First-principles data

We ran GGA-PBE on PtNiSi$_{2}$ (Pmn2$_{1}$) ((010) in-plane biaxial strain of -2.4%) and found that its lattice constant a is 3.437 Å, its lattice constant b is 5.545 Å, its lattice constant c is 5.697 Å, its density is 9.481 g/cm³, its mean distance to the nearest neighbour is 2.348 Å and its shortest distance from Ni to its first shell of neighbours is 2.334 Å.
When W$_{2}$MoSi$_{6}$ (C222) ((010) in-plane biaxial strain of -1.2%) is calculated with DFT-LDA, the lattice constant a is 4.506 Å, the lattice constant b is 7.960 Å, the lattice constant c is 6.489 Å, the density is 9.018 g/cm³, the mean distance to the nearest neighbour is 2.519 Å and the shortest distance from Si to its first shell of neighbours is 2.512 Å.
When HfNbGe$_{4}$ (F222) ((001) in-plane biaxial strain of +3%) is calculated with GGA-PBE, the lattice constant a is 5.316 Å, the lattice constant b is 9.098 Å, the lattice constant c is 8.921 Å, the density is 8.651 g/cm³, the mean distance to the nearest neighbour is 2.696 Å and the shortest distance from Ge to its first shell of neighbours is 2.687 Å.
Measurements on ZnCl2 (tetragonal) find a density of 2.91 g/cm³ (298 K). When ZnCl$_{2}$ (R$\bar{3}$m) is calculated with PBE+D3(BJ), the lattice constant a is 3.554 Å, the lattice constant c is 17.48 Å, the density is 3.550 g/cm³ and the mean distance to the nearest neighbour is 2.469 Å.
When Cd$_{5}$HgS$_{3}$Te$_{3}$ (P3m1) is calculated with r²SCAN, the lattice constant a is 4.405 Å, the lattice constant c is 21.62 Å, the density is 5.675 g/cm³ and the mean distance to the nearest neighbour is 2.645 Å.
We ran PBE+U on Na$_{2}$AgCoO$_{3}$ (P$\bar{1}$) and found that its lattice constant a is 5.819 Å, its lattice constant b is 5.939 Å and its lattice constant c is 6.266 Å.
When Mo3ReS8 (Imm2) (+1.5% biaxial strain in the (010) plane) is calculated with PBE+D3(BJ), the lattice constant a is 3.180 Å, the lattice constant b is 23.93 Å, the lattice constant c is 5.536 Å, the density is 5.758 g/cm³, the mean distance to the nearest neighbour is 2.398 Å and the shortest distance from Mo to its first shell of neighbours is 2.400 Å.
Experiment gives SrCu2O3 (Cmmm) a = 3.93 Å (290 K, powder X-ray diffraction, on the paper's own axes). When SrCu$_{2}$O$_{3}$ (Cmmm) is calculated with GGA-PBE, the lattice constant a is 3.981 Å, the lattice constant b is 11.58 Å, the density is 5.328 g/cm³, the mean distance to the nearest neighbour is 2.033 Å, the shortest distance from Cu to its first shell of neighbours is 1.908 Å and the longest distance from Cu to its first shell of neighbours is 1.991 Å.
We ran PBE+U on Li3RuCo2O6 (C2/m) and found that its lattice constant a is 5.206 Å, its lattice constant b is 8.998 Å, its lattice constant c is 5.129 Å and its β of the conventional cell is 110.0 °.
When BaMoO3 (Pm-3m) is measured, a = 4.04 Å (perovskite type) and the density is 7.079 g/cm³ (perovskite type, X-ray cell volume). We ran r²SCAN on cubic BaMoO$_{3}$ and found that its lattice constant a is 4.042 Å, its density is 7.073 g/cm³ and its mean distance to the nearest neighbour is 2.188 Å.
We ran GGA-PBEsol on PbCdTe$_{2}$ (R$\bar{3}$m) ((0001) in-plane biaxial strain of -0.75%) and found that its lattice constant a is 4.372 Å, its lattice constant c is 21.67 Å, its density is 7.983 g/cm³, its mean distance to the nearest neighbour is 3.059 Å, its shortest distance from Cd to its first shell of neighbours is 3.012 Å and its longest distance from Cd to its first shell of neighbours is 3.012 Å.
When Ag$_{2}$CuIn (P3m1) (pressurized to 5 GPa) is calculated with r²SCAN, the lattice constant a is 2.944 Å, the lattice constant c is 8.857 Å, the density is 9.845 g/cm³, the mean distance to the nearest neighbour is 2.720 Å and the mean distance from the In site to its 12 nearest neighbours is 2.886 Å.
Experiment gives Li4SrN2 (I41/amd) a = 3.822, c = 27.042 Å (tetragonal Li4SrN2 type, X-ray diffraction). When Li$_{4}$SrN$_{2}$ (I4$_{1}$/amd) is calculated with GGA-PBEsol, the lattice constant a is 3.787 Å, the lattice constant c is 26.70 Å, the density is 2.487 g/cm³, the mean distance to the nearest neighbour is 2.056 Å, the shortest distance from Li to its first shell of neighbours is 1.896 Å and the longest distance from Li to its first shell of neighbours is 2.209 Å.
We ran PBE+D3(BJ) on TaWS$_{2}$Se$_{2}$ (P3m1) and found that its lattice constant a is 3.290 Å, its lattice constant c is 12.35 Å, its density is 8.417 g/cm³, its mean distance to the nearest neighbour is 2.480 Å, its shortest distance from S to its first shell of neighbours is 2.426 Å and its longest distance from S to its first shell of neighbours is 2.451 Å.
We ran GGA-PBE on TiSi$_{2}$O$_{6}$ (C222) and found that its lattice constant a is 5.179 Å, its lattice constant b is 9.491 Å, its lattice constant c is 5.856 Å, its density is 2.308 g/cm³, its mean distance to the nearest neighbour is 1.650 Å and its shortest distance from Si to its first shell of neighbours is 1.625 Å.
When WMo$_{7}$Ir$_{5}$Pt$_{3}$ (Pm) is calculated with GGA-PBEsol, the lattice constant a is 6.567 Å, the lattice constant b is 2.736 Å, the lattice constant c is 13.12 Å, the density is 16.98 g/cm³, the mean distance to the nearest neighbour is 2.696 Å and the β of the conventional cell is 95.05 °.
Experiment gives Pd2Ge (Fe2P type, P-62m) at ambient pressure a density of 10.69 g/cm³ (X-ray density). We ran GGA-PBE on Pd$_{2}$Ge (P6$_{3}$/mmc) (pressurized to 3 GPa) and found that its lattice constant a is 4.303 Å, its lattice constant c is 5.627 Å, its density is 10.51 g/cm³, its mean distance to the nearest neighbour is 2.594 Å, its shortest distance from Pd to its first shell of neighbours is 2.484 Å and its longest distance from Pd to its first shell of neighbours is 2.855 Å.
We ran GGA-PBE on Sr$_{4}$HfO$_{6}$ (R$\bar{3}$c) and found that its lattice constant a is 10.02 Å, its lattice constant c is 12.18 Å, its density is 5.875 g/cm³ and its mean distance to the nearest neighbour is 2.285 Å.
We ran GGA-PBE on Fe$_{2}$Ni (Fmmm) and found that its lattice constant a is 3.512 Å, its lattice constant b is 3.519 Å, its lattice constant c is 11.10 Å, its density is 8.251 g/cm³ and its mean distance to the nearest neighbour is 2.486 Å.
We ran r²SCAN on RuCu$_{2}$Al$_{3}$ (Fmm2) and found that its lattice constant a is 4.659 Å, its lattice constant b is 8.350 Å, its lattice constant c is 8.392 Å, its density is 6.289 g/cm³ and its mean distance to the nearest neighbour is 2.419 Å.
When SrCa$_{2}$Fe$_{2}$O$_{5}$ (Immm) is calculated with PBE+U, the lattice constant a is 3.386 Å, the lattice constant b is 3.947 Å and the lattice constant c is 20.61 Å.
When ordered Si$_{0.5}$Ge$_{0.125}$Sn$_{0.375}$ (P2) is calculated with r²SCAN, the lattice constant a is 5.864 Å, the lattice constant b is 5.919 Å, the lattice constant c is 5.876 Å, the density is 4.406 g/cm³, the mean distance to the nearest neighbour is 2.487 Å and the β of the conventional cell is 90.35 °.
We ran GGA-PBEsol on Pt$_{3}$Ni$_{3}$Ge$_{2}$Si (Pm) and found that its lattice constant a is 6.239 Å, its lattice constant b is 3.473 Å, its lattice constant c is 6.309 Å, its density is 13.00 g/cm³, its mean distance to the nearest neighbour is 2.356 Å and its β of the conventional cell is 119.2 °.
When LaScGe (I4/mmm) is calculated with GGA-PBEsol, the lattice constant a is 4.306 Å, the lattice constant c is 16.04 Å, the density is 5.729 g/cm³ and the mean distance to the nearest neighbour is 2.980 Å.